formula & space group & theory & remark & result & experimental value \\
\hline
EuFe2As2 & I4/mmm & DFT-PBE & - & largest atom-resolved magnetic moment 6.72 Bohr magnetons; net magnetization 0.94 T; absolute DOS spin polarization at E$_F$ 34 %; min(E$_{non}$-FM) − E$_{FM}$ 9 meV per magnetic atom & ordered moment 6.8 μB (for Eu, in the orthorhombic phase that it takes on cooling); EuFe2As2 (Fmmm): saturation moment per atom 1.4 μB (in a saturating field, along c, 2 K, SQUID magnetometry) \\
BaFe$_2$S$_3$ & Amm2 & DFT-r2SCAN & - & largest atom-resolved magnetic moment 3.10 Bohr magnetons; net magnetization 0.00 T; min(E$_{non}$-FM) − E$_{FM}$ -192 meV per magnetic atom & BaFe2S3 (orthorhombic Cmcm spin ladder): ordered moment 1.29 μB (for Fe, neutron diffraction) \\
spinel Fe$_2$GeO$_4$ & - & DFT-r2SCAN & - & largest atom-resolved magnetic moment 3.48 Bohr magnetons; net magnetization 1.27 T; absolute DOS spin polarization at E$_F$ 98 % & ordered moment 3 μB (for Fe, give or take 0.1, in a non-coplanar order with six propagation vectors, by neutron diffraction, on a single crystal) \\
CaNiCo$_3$O$_8$ & R$\bar{3}$m & r2SCAN+U & the magnetic order is undecided & largest atom-resolved magnetic moment 1.60 Bohr magnetons; net magnetization 0.07 T; min(E$_{non}$-FM) − E$_{FM}$ -51 meV per magnetic atom & - \\
RbFe$_2$Te$_3$ & Cmcm & r2SCAN+rVV10 & - & largest atom-resolved magnetic moment 3.20 Bohr magnetons; net magnetization 0.00 T; min(E$_{non}$-FM) − E$_{FM}$ -315 meV per magnetic atom & - \\
Nb$_2$F$_9$ & C2 & DFT-r2SCAN & - & largest atom-resolved magnetic moment 0.41 Bohr magnetons; net magnetization 0.00 T; min(E$_{non}$-FM) − E$_{FM}$ -3 meV per magnetic atom & - \\
Co$_2$MnFe$_2$SnO$_8$ & C2/m & r2SCAN+U & - & largest atom-resolved magnetic moment 4.21 Bohr magnetons; net magnetization 0.65 T; min(E$_{non}$-FM) − E$_{FM}$ -69 meV per magnetic atom & - \\
BaSrMn$_2$O$_6$ & Fm$\bar{3}$m & r2SCAN+U & - & largest atom-resolved magnetic moment 2.51 Bohr magnetons; net magnetization 0.00 T; min(E$_{non}$-FM) − E$_{FM}$ -20 meV per magnetic atom & - \\
LiCoMoCl$_6$ & P312 & r2SCAN+rVV10 & - & largest atom-resolved magnetic moment 2.46 Bohr magnetons; net magnetization 0.00 T & - \\
FeAs2O7 & C2 & r2SCAN+U & the magnetic order is undecided & largest atom-resolved magnetic moment 3.66 Bohr magnetons; net magnetization 0.38 T; absolute DOS spin polarization at E$_F$ 100 %; min(E$_{non}$-FM) − E$_{FM}$ 3 meV per magnetic atom & - \\
Tl$_3$Mn$_3$O$_3$(BO$_3$)$_2$ & P321 & DFT-r2SCAN & - & largest atom-resolved magnetic moment 3.14 Bohr magnetons; net magnetization 0.20 T; min(E$_{non}$-FM) − E$_{FM}$ -66 meV per magnetic atom & - \\
CdFeF6 & P-31c & r2SCAN+U & - & largest atom-resolved magnetic moment 3.35 Bohr magnetons; net magnetization 0.44 T; min(E$_{non}$-FM) − E$_{FM}$ 6 meV per magnetic atom & - \\